Computed values

PBEsol run on Al2CoY in #63, uniaxially strained by +0.5% along [100] (remark: without LO-TO splitting) finished: highest Γ-point phonon frequency = 348 cm⁻¹
rVV10 run on SnSe in P3m1, +1.2% biaxial strain in the (0001) plane (remark: doubtful: it relaxed to a cell whose proportions differ from the given one's by over 8%) finished: volume per atom = 31.6 Å³ per atom; vs measured: unstrained SnSe (Fm-3m): volume 27.27 Å³/atom (diffraction)
r²SCAN run on AuPtY2 in #123, in the unit cell of Ca2PtAu (remark: doubtful) finished: density of states within about 0.2 eV of the Fermi energy = 0.665 states/eV per atom, average vF = 5.792 10⁵ m/s
HSE06 run on Fe2Mn2YGdSi4 in #21 finished: calculated energy gap = 0.00 eV
LDA run on GaZnNi in #131 finished: calculated energy gap = 0.00 eV
TM run on SnAlCaGe2 in #8 finished: calculated energy gap = 0.00 eV
RPA@r2SCAN run on Zr2YN3 in #164 finished: E_f = -1.88 eV per atom
r2SCAN+D3(BJ) run on Hf2SnS4Se2 in Cm finished: volumetric mass density = 5.873 g/cm3, average nearest-neighbor distance = 2.558 Å, lattice constant a = 6.416 Å, lattice constant b = 11.05 Å, cell length c = 6.074 Å, conventional-cell β = 90.33 deg
HSE06 run on Pd3CoSi8 in #65 finished: density of states within about 0.4 eV of the Fermi energy = 0.165 states/eV per atom, G_VRH = 31.72 GPa, Young's modulus E in the Hill approximation = 89.08 GPa, VRH Poisson's ratio = 0.404, longitudinal acoustic velocity (polycrystalline average) = 5.908 km s⁻¹, isotropic aggregate VS = 2.369 km s⁻¹
PBEsol run on AgCuSr in #187 finished: bulk modulus = 48 GPa
PBEsol run on SnCdAg2S2Se2 in #42 (remark: without LO-TO splitting) finished: highest Γ-point phonon frequency = 308 cm⁻¹
HSE06 run on In2GaBP4 in Pmm2 finished: calculated energy gap = 1.19 eV